DFT results

Li3TaO4 [Pmn21] by r²SCAN (remark: doubtful: it includes the strain energy of another functional's geometry) => ΔH_f -2.71 eV/atom
TaV2MoO6 [R3] by MS2 (remark: doubtful: it includes the strain energy of another functional's geometry) => ΔH_f -2.32 eV/atom
NbMoS2Se2 [P-6m2] by PBE+D3(BJ) => ΔH_f -0.88 eV/atom
FeNbS4 [P2/m] by rev-vdW-DF2 => ΔH_f -0.81 eV/atom
InBSbAs [Pmm2] by PBE => ΔH_f 0.29 eV/atom
CaGeV2O8 [C2/c] by PBE+U => ΔH_f -2.53 eV/atom
RuVCN [P3m1] by PBE (remark: doubtful: it includes the strain energy of another functional's geometry) => ΔH_f -0.33 eV/atom
Na3SbS4 (sodium thioantimonate) [I-43m] by AM05 (remark: doubtful: it includes the strain energy of another functional's geometry) => ΔH_f -0.72 eV/atom
Cr4TiVC4 [C2/m] by PET-OMat-S (machine-learned potential) => ΔH_f -0.30 eV/atom
Cs2SnGeCl6 [P4/m] by MACE-MPA-0 (machine-learned potential) => ΔH_f -1.50 eV/atom
Ta4Ru2C3N3 [P-62m] by PBE (remark: doubtful: it includes the strain energy of another functional's geometry) => ΔH_f -0.50 eV/atom
gamma-germanium telluride [Pnma] by LDA (remark: doubtful: it includes the strain energy of another functional's geometry) => ΔH_f -0.07 eV/atom [experiment: GeTe (R3m): formation enthalpy -49.5 kJ/mol (powder, 298 K)]
MgCo2O4 [Fd-3m], started as I41/amd by WC (remark: doubtful: it includes the strain energy of another functional's geometry) => ΔH_f -1.71 eV/atom
CuGaCl4 [P2/m] by LDA (remark: doubtful: it includes the strain energy of another functional's geometry) => ΔH_f -1.00 eV/atom
PtSi [P63/mmc] by PBE (remark: doubtful: it includes the strain energy of another functional's geometry) => ΔH_f -0.54 eV/atom [experiment: PtSi (Pnma): formation enthalpy -120 kJ/mol, or -0.62 eV/atom (298.15 K)]
rutile VO2 [P42/mnm] by PBEsol (remark: doubtful: it includes the strain energy of another functional's geometry) => ΔH_f -2.46 eV/atom [experiment: formation enthalpy -713 kJ/mol (tetragonal)]
NbAg [Pmma] by rev-vdW-DF2 => ΔH_f 0.28 eV/atom
RuNiSi3 [I4mm] by PBE => ΔH_f -0.25 eV/atom
LaNbO4 (lanthanum niobate) [Cmmm] by SevenNet-0 (machine-learned potential) => ΔH_f -2.92 eV/atom
Ta2SSe3 [R3m] by PET-OMAD-S (machine-learned potential) (remark: doubtful: it includes the strain energy of another functional's geometry) => ΔH_f -0.91 eV/atom
NbVN2 [Cm] by PBEsol => ΔH_f -1.33 eV/atom
MgPbBi2 [P4/mmm] by PET-OMat-S (machine-learned potential) => ΔH_f 0.00 eV/atom
CuNiMn4O8 [F-43m] by PBE (remark: doubtful: it includes the strain energy of another functional's geometry) => ΔH_f -1.52 eV/atom
InGa2AlAs4 [R3m] by r²SCAN (remark: doubtful: it includes the strain energy of another functional's geometry) => ΔH_f -0.45 eV/atom
Pr11Mn4Hg9 [Cmmm] by PBE => ΔH_f -0.21 eV/atom
Fe3CoB4 [Pm] by SevenNet-l3i5 (machine-learned potential) => ΔH_f -0.41 eV/atom
Pd2In3Al [Cmmm] by PET-OMat-S (machine-learned potential) => ΔH_f -0.41 eV/atom
SrFe2HfO6 [R32] by r²SCAN => ΔH_f -2.44 eV/atom
Hg2Co2OF6 [I41/amd] by PBE+U => ΔH_f -1.90 eV/atom
TiSi3O8 [Fmm2] by MACE-MPA-0 (machine-learned potential) => ΔH_f -3.00 eV/atom
PbAl2TiO6 [I-42m] by SevenNet-0 (machine-learned potential) => ΔH_f -2.40 eV/atom
NbNI [P-6m2] by MACE-MPA-0 (machine-learned potential) (remark: doubtful: it includes the strain energy of another functional's geometry) => ΔH_f -0.18 eV/atom